Crystal	Symmetry	Case	Functional	Remark	Result	experimental value
CdCl2-type CdBr₂	-	[112̄0] axis strained uniaxially by +4.5%	PBE+D3(BJ)	doubtful	reciprocal of the direction-averaged inverse hole effective mass 1.272 m₀	-
β-Sn	I41/amd	at 3 GPa	PET-MAD-S 1.6 (machine-learned potential)	-	lowest Γ-point phonon frequency excluding acoustic modes (imaginary reported as negative) 40.20 cm⁻¹	-
TiTaN₂	P6̄m2	lattice parameters set to HfTaN₂ values	DFT (PBEsol)	-	ρλ perpendicular to the c-axis 18.23 10⁻¹⁶ Ω m²; c-axis resistivity–mean free path product 7.291 10⁻¹⁶ Ω m²	-
ZnSiN₂	R3m	+1.5% equibiaxial strain in (0001)	GW (G0W0 from PBE)	-	calculated bandgap 1.75 eV	-
hexagonal close-packed Li	-	ε = +3% along [0001], all other strain components zero	DFT (PBE)	-	calculated bandgap 0.00 eV	unstrained Li (phase not stated): band gap 0 eV (a metal, no gap)
Cu	-	-	r2SCAN meta-GGA	-	electrical resistivity at 300 K 1.7 μΩ·cm	resistivity 1.7 μΩ cm (fcc, bulk)
inverse perovskite Sc₃AlC	-	-	MS2	-	density of states N(E) averaged over approximately EF ± 0.2 eV 0.135 states/eV per atom	-
zinc-blende BP	F-43m	-	WC	-	average volume per atom 11.6 Å³ per atom	volume 11.68 Å³/atom (diffraction)
antifluorite Mg₂Pb	-	-	DFT-LDA	-	average volume per atom 25.5 Å³ per atom	volume 26.62 Å³/atom (diffraction)
GaAlP2	R3m	on the lattice of GaAlAs2	PBE+D3(BJ)	-	CBM effective mass 0.10 m₀	-
B2 Mo₀.₅W₀.₅	Pm3̄m	-	WC	doubtful: it includes the strain energy of another functional's geometry	mixing enthalpy (reference states: Mo and W, both in space group Im3̄m) -11.21 meV per atom	-
Li₃AgCl₄	Pm3̄m	-	PET-OMAD-S (machine-learned potential)	-	bulk modulus B 41 GPa	-
CaPb₃	Pm3̄m	-	PBE+D3(BJ)	without LO-TO splitting	highest-frequency Γ mode without LO–TO splitting 155 cm⁻¹	-
Li₃Ga₂	R3̄m	-	r2SCAN meta-GGA	-	formation energy per atom -0.36 eV per atom	-
anti-NiAs-type NbN	-	+1% equibiaxial strain in (0001)	r2SCAN meta-GGA	-	lowest Γ-point phonon frequency excluding acoustic modes (imaginary reported as negative) 163.3 cm⁻¹; basal-plane ρe-ph at room temperature 19.99 μΩ·cm; c-axis electron-phonon resistivity at room temperature 15.88 μΩ·cm; electron-phonon coupling constant λ 0.197; electron MFP at room temperature 14.39 nm	unstrained NbN (cubic, Fm-3m): resistivity 58 μΩ cm; unstrained NbN (phase not stated): resistivity 60 μΩ cm (293 K), electron–phonon coupling constant 0.95 (femtosecond pump-probe reflectivity)
AlB2-type NbB2	P6/mmm	-	PET-OMat-S (machine-learned potential)	-	stiffness matrix element C44 214.6 GPa; Voigt-Reuss-Hill Poisson ratio ν_VRH 0.193; vL (polycrystal) 8.871 km/s; polycrystalline transverse sound velocity 5.471 km/s; Debye temperature from elastic constants 853.0 K	Debye temperature 701 K